1. Ta2Ni2BP (space group Pmn2_1), NM calculation: PBE computed band gap 0.00 eV
2. La5Re2O11 (space group P1): r²SCAN computed band gap 0.61 eV
3. PbSb2O6 (space group P-31m): r²SCANh computed band gap 3.40 eV; vs lab value: optical gap 3.54 eV (taking the edge as indirect, at an unstated temperature, by diffuse reflectance, on a powder)
4. CoO2 (space group P-4m2): r²SCAN+U+rVV10 computed band gap 0.00 eV
5. Ir4Se3Br6 (space group P1): HSE06 computed band gap 1.96 eV
6. zinc-blende LiBr: HSE06 computed band gap 6.17 eV; vs lab value: LiBr (Fm-3m): band gap 7.9 eV
7. Cs2NaP (space group P6_3/mmc): HSE06 computed band gap 1.12 eV
8. SrTiTeO6 (space group P312): HSE06 computed band gap 4.30 eV
9. K2AuCrF6 (space group I4/mmm): r²SCAN+U computed band gap 2.22 eV
10. NaEuCl3 (space group Cmcm): r²SCAN+rVV10 computed band gap 1.18 eV
11. 2H-WSeS (space group P63mc): DD-r²SCANH with spin-orbit coupling computed band gap 1.63 eV; vs lab value: WSeS (P3m1): optical gap 1.9 eV (film, 1 layer, 0 K, photoluminescence)
12. B-type Tb2O3: HSE06 (remark: 4f levels left out) computed band gap 5.57 eV; vs lab value: Tb2O3 (Ia-3): band gap 3.8 eV (optical edge)
13. rock-salt SrSe (space group Fm-3m): HSE06 computed band gap 3.10 eV; vs lab value: band gap 3.81 eV (NaCl structure, 2 K, indirect, X-Gamma)
14. CaSnSe2 (space group R-3m): HSE06 computed band gap 1.45 eV
15. K3O(NO3) (space group R3m): r²SCAN+rVV10 computed band gap 0.09 eV
16. KCdAs (space group P6_3/mmc): HSE06 computed band gap 0.48 eV